Formula  Symmetry  Case  measured  Method  Remark  Result
Ca₂LaSe₃  P-3m1, No. 164  -  -  PBEsol+D3(BJ)  -  DOS near EF (about ±0.4 eV) 0.307 states/eV per atom
nickel(IV) oxide (NiO₂)  -  sheet  -  DFT (r2SCAN)  -  IP 8.75 eV
HfNbTi3C5  R3m  -  -  MS1  -  DOS near EF (about ±0.4 eV) 0.204 states/eV per atom
ordered ZnSnAs₀.₂₅P₁.₂₅Sb₀.₅  P1, No. 1  -  -  SevenNet-0 (machine-learned potential)  -  formation energy per atom -0.16 eV/atom
Co₃Pt₄Cu  P4/mmm, No. 123  (110) face, 7.6 Å thick layer  -  HISS  doubtful: the cells may be in different spin or electronic states, so their differences needn't come from the stated change  DOS near EF (about ±0.2 eV) 0.263 states/eV per atom; spin polarisation of the electronic states near the Fermi level -27.39 %; largest local magnetic moment (spin contribution) 2.618 μ_B
ordered PbSe₀.₂₅Te₀.₇₅  P-1, No. 2  Bi substituting for Pb (next to 1 Se and 5 Te), substituted fraction x = 1/16  -  hybrid DFT (HSE06)  -  calculated maximum bandgap in the neighbourhood of the Fermi energy 0.891 eV; calculated occupied-unoccupied gap 0.000 eV
rhombohedral lanthanum chromium oxide  -  -  LaCrO3 (Pnma): ordered moment = 2.8 μB (powder, for Cr, neutron diffraction)  DFT-PBEsol  -  largest local magnetic moment (spin contribution) 2.149 μ_B
ordered InTe₀.₃₇₅Se₀.₅S₀.₁₂₅  P3m1, No. 156  Bi substituting for Se (site 3 of 4), substituted fraction x = 1/12  -  SCAN+rVV10  doubtful: the moment doesn't fit the electron count, so bands are partly filled on this k-mesh  cell spin magnetic moment 0.555 μ_B; largest local magnetic moment (spin contribution) 0.068 μ_B
NaGeSbO5  C2/c  -  -  DFT-PBEsol  -  calculated maximum bandgap in the neighbourhood of the Fermi energy 2.220 eV; calculated occupied-unoccupied gap 2.220 eV
theta-aluminium oxide  -  As substituting for Al (4-fold site), substituted fraction x = 1/16  undoped Al2O3 (θ, C2/m): band gap = 7.4 eV  WC  -  calculated maximum bandgap in the neighbourhood of the Fermi energy 3.241 eV; calculated occupied-unoccupied gap 3.241 eV
Fe2P-type Pd₂Ge  -  Ag substituting for Pd (11-fold site), 5.56% Ag doping  -  DFT (r2SCAN)  -  a 6.687 Å; cell length c 3.515 Å; average of the 11 shortest interatomic distances from the doping site 2.854 Å; volumetric strain based on volume per atom 0.790 %
Ti₂TaGe  P4/mmm, No. 123  In substituting for Ge, substituted fraction x = 1/8  -  DFT (r2SCAN)  -  energy of substitution 1.25 eV